DFT results

With r2SCAN meta-GGA, we obtain for intermetallic Hf2Mn3Ir (space group R-3m) a bulk elastic modulus of 140 GPa.

Calculations on AlBaSiH (space group P3m1) with r2SCAN meta-GGA yield a bulk elastic modulus of 53 GPa.

Calculations on Mg4VO5 (magnesium vanadium oxide) (space group I4/m) with r²SCAN+U yield a bulk elastic modulus of 171 GPa.

Calculations on AlZnPSe (space group R3m) with r²SCAN+rVV10 yield a bulk elastic modulus of 79 GPa.

With r2SCAN meta-GGA, we obtain for Zn4KSbO7 (space group P63mc) a bulk elastic modulus of 148 GPa.

With r2SCAN meta-GGA, we obtain for Rb2ZnTe2 (space group Ibam) a bulk elastic modulus of 18 GPa.

With r2SCAN meta-GGA, we obtain for perovskite IrSrO3 (space group Pnma) a bulk elastic modulus of 190 GPa. In experiments on it, the bulk modulus is 187.1 GPa.

Calculations on CaPtGe (calcium platinum germanide) (space group Pnma) with DFT (PBEsol) yield a bulk elastic modulus of 102 GPa.

With r²SCAN+rVV10, we obtain for Nb2Cr2C3 (space group C2/m) a bulk elastic modulus of 235 GPa.

With r2SCAN meta-GGA, we obtain for TbAl3B4O12 (space group R32) a bulk elastic modulus of 206 GPa.

Calculations on AsTeSe2 (space group P1) with r²SCAN+D4 yield a bulk elastic modulus of 8 GPa.

With r²SCAN+rVV10, we obtain for Ba3HgIn (space group Pmc21) a bulk elastic modulus of 19 GPa.